First-principles data

B1 Ga2 P4 Sc1 in Pm (at a pressure of 4 GPa) was studied in RPBE, where its computed smallest direct gap equals 0.939 eV. A two-dimensional (2D) nanosheet of ordered In0.75Ga0.25S (strained -0.5% along both in-plane axes) was studied in SevenNet-0 (machine-learned potential), where its energy relative to the unstrained cell equals 0.412 meV/atom and its mean in-plane stress, positive in tension equals -0.417 N/m. ordered W0.75Mo0.25Se0.75Te1.25 in Pm (uniaxial [010] strain of +1.6%) was studied in r2SCAN+D3(BJ), where its lattice constant a equals 6.158 Å, its lattice constant b equals 3.459 Å, its lattice constant c equals 13.72 Å, its density equals 8.665 g/cm³, its mean distance to the nearest neighbour equals 2.633 Å and its shortest distance from Se to its first shell of neighbours equals 2.517 Å. cubic perovskite NaMgF3 was studied in PET-OMAD-S (machine-learned potential), where its volume equals 12.0 Å³/atom. In the lab, NaMgF3 (Pnma) shows a volume of 11.31 Å³/atom (diffraction). Within DFT-LDA, 15R-ZnS (under biaxial strain of -2% in the (0001) plane) is found to have a hole mass (harmonic mean over directions) of 0.377 m_e. When unstrained ZnS (wurtzite, P63mc) is measured, the hole mass is 0.6 m_e. Within DFT (PBEsol), Mn2CoNi in Pmmm (+2% biaxial strain in the (001) plane) is found to have a volume of 11.0 Å³/atom. Within HSE06 hybrid DFT, ZnO in F-43m is found to have a computed smallest direct gap of 2.386 eV. When it is measured, the band gap is 3.27 eV (zinc blende). Within HSE06@PBE, ordered Cd0.5Zn0.5Se in P3m1 is found to have a computed band gap of 1.66 eV. Experiment gives Cd0.5Zn0.5Se (alloy, F-43m) a band gap of 2.1 eV (experimental value quoted from Adachi's 2009 compilation). Mo1 N2 V1 in P-3m1 (uniaxial [0001] strain of +1%) was studied in SevenNet-l3i5 (machine-learned potential), where its energy relative to the unstrained cell equals 2.129 meV/atom and its uniaxial stress, positive in tension equals 7.177 GPa. Au2 Sc1 in P6/mmm (at a pressure of 3 GPa) was studied in WC, where its density of states within about 0.2 eV of the Fermi level equals 0.786 states/eV per atom and its mean Fermi velocity equals 4.117 10⁵ m/s. Co6 Fe1 Pt1 in P4/mmm (under biaxial strain of +0.75% in the (110) plane) was studied in DFT (PBE), where its net magnetic moment equals 1.61 μB/atom. ordered AlP0.5As0.5 in P3m1 was studied in GFN1-xTB (tight binding), where its volume equals 21.4 Å³/atom.